orthorhombic ordered Zr0.5Ti0.5O2 (100) surface (space group Pmn21, #31), 5.8 Å film; PBEsol; computed bandgap: 4.08 eV [observed: bulk Zr0.5Ti0.5O2 (alloy, Pbcn): band gap = 3.65 eV (diffuse reflectance at room temperature)]
Pd2TeSe3 (space group P21), sheet, 1 layer; optB88-vdW (remark: doubtful); ionization potential: 5.32 eV
orthorhombic RuIr3O8 (space group Cmmm, #65), Nb on the Ir site (site 1 of 2), 1 in 6; PBE; density of states N(E) averaged over approximately E_F ± 0.4 eV: 0.462 states/eV per atom
trigonal ordered Mg0.5Zn0.5O (11-20) surface (space group P3m1, #156), 4.9 Å film; PET-OMat-S (machine-learned potential); γ_surf: 1.15 J m⁻²
rhombohedral MgNiO2 (11-20) surface (space group R-3m, #166), 7.4 Å film; PBEsol; net spin moment: 0.39 μ_B/atom
L12 MnPt3 (111) surface, 6.7 Å film; PBE (remark: doubtful: it includes the strain energy of another functional's geometry); γ_surf: 1.57 J m⁻²
Bi3Y2LuO9 (space group P31m); PBE; directionally averaged hole effective mass (harmonic mean): 0.592 m_e; excess enthalpy over a mechanical mixture of P3m1 BiYO3 and P3m1 BiLuO3: 0.460 meV per atom
trigonal PbSnSe3 (space group P3m1, #156), sheet, 3 layers; rev-vdW-DF2; mean nearest-neighbour distance: 2.803 Å; height difference Δz between the highest and lowest atoms: 26.99 Å; mean layer spacing: 9.895 Å
wurtzite lithium bromide (space group P63mc, #186); PET-MAD-S 1.6+D3(BJ) (machine-learned potential); volume per atom: 24.2 A^3/atom [observed: LiBr (Fm-3m): volume = 20.81 Å³/atom (diffraction)]
rhombohedral Sn2CGe (11-20) surface (space group R3m, #160), 7.9 Å film; RPBE; computed lowest direct bandgap: 0.368 eV
orthorhombic ordered Hf0.25Ti0.75 (100) surface (space group Imm2, #44), 9.0 Å film; r2SCAN; density of states N(E) averaged over approximately E_F ± 0.2 eV: 0.811 states/eV per atom
trigonal Cd2MnS3 (space group P3m1, #156); PBE (remark: not the ground state); maximum local spin moment: 4.149 μ_B